{"compound": "Bi3Tl3Te5Se", "space_group": "Cm", "method": "DFT (r2SCAN)", "electron effective mass [m_e]": 0.13}
{"compound": "PdMn5", "space_group": "P-3m1", "method": "PET-OMat-S (machine-learned potential)", "volume [Å³/atom]": 11.9}
{"compound": "Ru6NbSi5", "space_group": "Cmmm", "method": "DFT (r2SCAN)", "formation energy [eV/atom]": -0.57}
{"compound": "tetragonal dimolybdenum boride", "space_group": "I4/mcm", "system": "under biaxial strain of +3% in the (100) plane, other dimensions fixed", "method": "MACE-MPA-0 (machine-learned potential)", "energy relative to the unstrained cell [meV/atom]": 40.17, "mean in-plane stress, positive in tension [GPa]": 15.88}
{"compound": "W2Ti2C3", "space_group": "R-3m", "method": "DFT (PBEsol)", "formation energy [eV/atom]": -0.36}
{"compound": "Ag3Ni2", "space_group": "Immm", "system": "at the lattice parameters of Ni2Cu3", "method": "hybrid DFT (HSE06)", "density of states within about 0.2 eV of the Fermi level [states/eV per atom]": 0.364}
{"compound": "MgBrI", "space_group": "P63mc", "system": "at 4 GPa", "method": "r2SCAN+D3(BJ)", "volume [Å³/atom]": 26.7}
{"compound": "Mo2CsScO8", "space_group": "P-3m1", "method": "hybrid DFT (HSE06)", "theoretical smallest direct gap [eV]": 5.317}
{"compound": "GaHg2NaS4", "space_group": "I-42m", "system": "(001) biaxial strain, ε = +0.75%", "method": "DD-r2SCANH", "theoretical band gap [eV]": 1.84}
{"compound": "CeAu4ZnGa", "space_group": "P42/mmc", "method": "PET-OMat-S (machine-learned potential)", "highest zone-centre vibration of the computed cell [cm⁻¹]": 190.3, "energy relative to the I-4m2 order [meV/atom]": -1.825}
{"compound": "Ta5Nb2", "space_group": "I4/mmm", "method": "DFT (PBEsol)", "volume [Å³/atom]": 17.6}
{"compound": "UBi", "space_group": "Pm-3m", "method": "rVV10", "magnetic moment [μB/atom]": 1.50}
{"compound": "Ta3NbRu3Co", "space_group": "Amm2", "system": "+3% shear strain between [100] and [001]", "method": "MS-PBEl", "remark": "doubtful: the average over energy may be far from the value at the Fermi level itself, and can even change the other way", "density of states within about 0.2 eV of the Fermi level [states/eV per atom]": 0.834}
{"compound": "BaPbZr2O6", "space_group": "Pmm2", "method": "TPSS", "electron effective mass [m_e]": 0.70}
{"compound": "AlInTe2", "space_group": "I-42d", "method": "DFT (PBEsol)", "remark": "without LO-TO splitting", "highest zone-center phonon [cm-1]": 326}
{"compound": "NaCl-type neptunium bismuthide", "experiment": "a = 6.37 Å (cell in MAGNDATA entry 3.7)", "method": "DFT (PBEsol)", "lattice constant a [Å]": 6.266, "density [g/cm³]": 12.04, "mean distance to the nearest neighbour [Å]": 3.133}
{"compound": "thortveitite-type In2Ge2O7", "space_group": "C2/m", "experiment": "band gap 4.43 eV", "method": "hybrid DFT (HSE06)", "theoretical smallest direct gap [eV]": 3.827}
{"compound": "TiSeS4", "space_group": "P2/m", "method": "DD-RSH-CAM", "theoretical band gap [eV]": 0.96}
{"compound": "GaCo4Pt4", "space_group": "I4/mmm", "method": "PBEsol+DMFT", "largest lasting moment of a d shell in the paramagnet [μB]": 1.089, "largest instantaneous moment of a d shell [μB]": 1.716, "mass enhancement of the quasiparticles": 2.636}
{"compound": "GaInSc2O6", "space_group": "R3", "system": "+1.5% uniaxial deformation along [11-20]", "method": "DFT-LDA", "theoretical smallest direct gap [eV]": 3.154}
{"compound": "VTaCu6Te8", "space_group": "P-4m2", "method": "MACE-MPA-0 (machine-learned potential)", "shear modulus (Hill average) [GPa]": 20.37, "Young's modulus (Hill average) [GPa]": 49.43, "elastic constant C11 [GPa]": 56.62, "elastic constant C12 [GPa]": 13.14, "elastic constant C13 [GPa]": 16.31, "elastic constant C33 [GPa]": 53.63}
{"compound": "Ag3Ni12Mn", "space_group": "P4/mmm", "method": "DFT (PBEsol)", "density [g/cm³]": 9.661, "mean distance to the nearest neighbour [Å]": 2.513, "lattice constant a [Å]": 3.596, "lattice constant c [Å]": 14.39, "mean distance from the Mn site to its 12 nearest neighbours [Å]": 2.490}
{"compound": "Cr3Rh4", "space_group": "I4/mmm", "method": "DFT (r2SCAN)", "formation energy [eV/atom]": 0.11}
{"compound": "GaPt", "space_group": "R-3m", "method": "r2SCAN+rVV10", "density [g/cm³]": 12.81, "mean distance to the nearest neighbour [Å]": 2.502, "lattice constant a [Å]": 4.086, "lattice constant c [Å]": 14.24, "mean distance from the Ga site to its 7 nearest neighbours [Å]": 2.667}
{"compound": "CoRh5", "space_group": "P-3m1", "system": "(0001) biaxial strain, ε = +1%", "method": "MACE-MPA-0 (machine-learned potential)", "energy relative to the unstrained cell [meV/atom]": 4.722, "mean in-plane stress, positive in tension [GPa]": 5.331}
{"compound": "Al2InScO6", "space_group": "P-3m1", "method": "DFT (r2SCAN)", "electron effective mass [m_e]": 0.46}
{"compound": "SnAuSb", "space_group": "P3m1", "method": "PET-OMAD-S (machine-learned potential)", "bulk modulus [GPa]": 57}
{"compound": "GeSnC2", "space_group": "P3m1", "method": "TPSS", "theoretical band gap [eV]": 0.00}
{"compound": "WVB2", "space_group": "Amm2", "method": "LDA+SOC", "density of states within about 0.2 eV of the Fermi level [states/eV per atom]": 0.452, "mean Fermi velocity [10⁵ m/s]": 4.522}
{"compound": "BiLaCa2O6", "space_group": "C2/m", "method": "DFT (PBEsol)", "volume [Å³/atom]": 15.0}
{"compound": "In4NAs3", "space_group": "Pmm2", "method": "DFT (PBEsol)", "density of states within about 0.2 eV of the Fermi level [states/eV per atom]": 0.052}
{"compound": "AgAu8", "space_group": "I4/mmm", "system": "+0.5% uniaxial deformation along [110]", "method": "EAM (force field)", "energy relative to the unstrained cell [meV/atom]": 0.110, "uniaxial stress, positive in tension [GPa]": 0.464}